First-principles data

Formula; Space group; Case; Functional; Remark; Computed VBM–CBM gap [eV]; observed
Mg3La2O6; R3m; -; HSEsol; -; 2.0; -
monoclinic Fe₃Co₂Ni₇; C2, No. 5; -2% equibiaxial strain in (001); HSE06; -; 0.0; -
orthorhombic MgTiCdGa; Pmmm, No. 47; -1.5% equibiaxial strain in (010); HSE06; -; 0.0; -
monoclinic C₆H₆N₂O₄S; Cc, No. 9; under an applied pressure of 3 GPa; TM; -; 2.6; -
orthorhombic La₃ScAl₅Ga₆; F222, No. 22; -; r2SCAN; -; 0.0; -
tetragonal NaAu₃ZrTe₄; P4̄2m, No. 111; -3.6% equibiaxial strain in (100); HSE06; -; 1.5; -
hexagonal Ge2Bi2Te5; P-3m1; -2.4% biaxial strain in the (0001) plane, other dimensions held; PBE0@PBE; -; 1.2; -
cubic TiFe₂Si; Fm3̄m, No. 225; -; HSE06; -; 2.0; TiFe2Si (full Heusler L2_1, Fm-3m): band gap = 0.4 eV (film, 300 K, optical absorption)
CsPbBr3; P4/mbm; -1.2% biaxial strain in the (001) plane; WC; -; 1.6; -
orthorhombic Ag₇Cd; Fmmm, No. 69; lattice fixed to that of Ag₇In; HSE06; -; 0.0; -
Ta2Sn3Te10; P-3m1; +3% biaxial strain in the (0001) plane, other dimensions held; rev-vdW-DF2; -; 0.0; -
trigonal Fr₃RbNa₂BiAs; P3m1, No. 156; -; HSE06; -; 0.2; -
triclinic C₂₆H₂₆S₂; P1̄, No. 2; under an applied pressure of 3 GPa; HSE06+D3(BJ); doubtful: the cell isn't fully relaxed; 2.9; -
MoOs3; Pmmn; -; PBEsol+DMFT; -; 0.0; -
In3Al4P4Bi3; R3m; -; v2-sregTM; -; 0.0; -
hexagonal LuNbN₂; P6₃/mmc, No. 194; -; HSE06; -; 0.7; -